DFT results

Q: What does r²SCAN give for BaLa₄O₆ (No. 63)?
A: The mean atomic volume is 17.9 Å³ per atom.

Q: What does r²SCAN give for chalcopyrite CdP₂Sn (1 0 3) (No. 122)?
A: The surface energy is 0.74 J/m^2.

Task: estimate the HSE06 result for MnPSe₃ (No. 12).
Answer: calculated direct gap Eg^dir 2.34 eV and calculated Eg^SOC 2.24 eV
Experiment gives MnPSe3 (R-3) an optical gap of 2.27 eV (at an unstated temperature, by optical absorption) and a band gap of 2.5 eV.

Q: What does the study of a defect (r2SCAN+rVV10, against HSE06's band edges) give for the Naᵢ defect in ordered Mg₀.₂₅Cd₀.₇₅Te (No. 215)?
A: The E_form (mid-gap Fermi level, growth conditions favoring the defect) is 0.29 eV and the interstitial formation energy at mid-gap (elemental reference) is -0.90 eV.

Q: What does BEEF-vdW, on RPBE's structures give for IrPt (0001) (No. 166) (slab: large)?
A: The E_ads(H) from BEEF-vdW is -0.13 eV, the E_ads(O) from BEEF-vdW is 1.77 eV and the E_ads(H) − E_ads(O) (BEEF-vdW) is -1.90 eV.

Q: What does r²SCAN give for the (10-14) surface of SrGaGe (P63/mmc)?
A: The r2SCAN energy change on adsorption of NH₃ without dissociation is -0.80 eV.

Q: What does r²SCAN give for the (100) surface of Rh3CuZn4 (I4/mmm)?
A: The r2SCAN energy change on adsorption of H₂O without dissociation is -0.38 eV.

Q: What does r²SCAN give for ZnTi3N2 (P63/mmc)?
A: The shear modulus μ is 118 GPa and the Young's modulus is 288 GPa.